Computed values

Formula & Symmetry & System & Theory & Remark & Result & measured \\
\hline
cesium tellurate & Pnma & (210) facet & r²SCAN+rVV10 & - & surface energy per unit area 0.3 J/m² & - \\
Ca10Ti9H4O26 & Pm & - & r²SCAN+U & - & formation enthalpy -3.1 eV/atom & - \\
Zn2BeTe3 & Imm2 & (100) facet & the study of adsorption in HSE06+D4 (starting from r²SCAN+rVV10's structures) & - & CO adsorption energy (HSE06+D4) -0.36 eV & - \\
RuOF2 & Cc & - & HSE06 & - & calculated smallest direct band-gap energy Eg,dir 1.95 eV & - \\
La2BC & C2/m & - & r2SCAN & the magnetic order is undecided & magnetization M 0.0 μB per atom & - \\
SrPd7BrF15 & R3 & - & r²SCAN0 & - & density 6.07 g/cc; signed distance to the hull of all other phases (positive above) 57 meV/atom & - \\
TiNb2MoO10 & P21/m & (001) facet & band alignment in G0W0 (on r²SCAN's bands) & about 0.7 eV more on a face of like energy & IP (G0W0) 8.69 eV; one-shot GW electron affinity at the most stable facet 5.08 eV & - \\
Hf3TiPo2 & P4mm & - & r²SCAN+D4 & - & max. atomic moment 0.23 μB; saturation magnetization 0.00 T; absolute spin polarisation at the Fermi level 14 % & - \\
RbCd18Zn17Se35Cl & Pm & - & HSEsol & - & density 5.47 g/cc; signed distance to the hull of all other phases (positive above) 43 meV/atom & - \\
MnAuAlO4 & P2/c & - & r²SCAN+U & the magnetic order is undecided & magnetization M 0.4 μB per atom & - \\
Na3BiO4 & P2/c & - & HSE06 & - & mean atomic volume 13 A^3/atom & volume = 13.08 Å³/atom (diffraction) \\
Rb17BaMg9OF35 & I4mm & - & r²SCAN+rVV10 & - & shear modulus μ 24 GPa; elastic modulus 64 GPa & - \\
KNi5InN2 & P4/mmm & - & r2SCAN & - & bulk modulus B0 81 GPa & - \\
NaVN2 & R32 & - & r2SCAN & - & min ω_opt(Γ) -55 1/cm; highest zone-centre vibrational wavenumber excluding the longitudinal-optical (LO) shift 967 1/cm & - \\
SrAl2Si3S10 & P4/mcc & - & r²SCAN+rVV10 & - & magnetization M 0.0 μB per atom & - \\
Co2NiGe3 & Cmmm & - & r2SCAN & - & formation enthalpy -0.1 eV/atom & - \\
Fe3Ir5 & Cmmm & - & r2SCAN & - & formation enthalpy -0.1 eV/atom & - \\
Ca2MgO3 & P-3m1 & - & HSE06 & - & calculated smallest direct band-gap energy Eg,dir 6.01 eV & - \\
Na2Y2BiTe2 & P-3m1 & (0001) facet & r²SCAN+rVV10 & - & surface energy per unit area 0.2 J/m² & - \\
Mg24HgZn7O32 & P4/mmm & - & r2SCAN & - & bulk modulus B0 170 GPa & - \\
Zr2Mn3Ge & R-3m & - & r2SCAN & - & density 7.04 g/cc; signed distance to the hull of all other phases (positive above) 98 meV/atom; cohesive energy of the solid 4.50 eV/atom; density of states at the Fermi level 0.74 per eV per atom & - \\
CaTb2Al2GeTe8 & P21/m & - & r²SCAN+rVV10 & - & formation enthalpy -1.0 eV/atom & - \\
K6PdI4 & R-3c & - & r²SCAN+rVV10 & - & formation enthalpy -1.1 eV/atom & - \\
PdSi2 & Fm-3m & - & r2SCAN & - & density 5.63 g/cc; signed distance to the hull of all other phases (positive above) 196 meV/atom; cohesive energy of the solid 4.62 eV/atom; density of states at the Fermi level 0.28 per eV per atom & - \\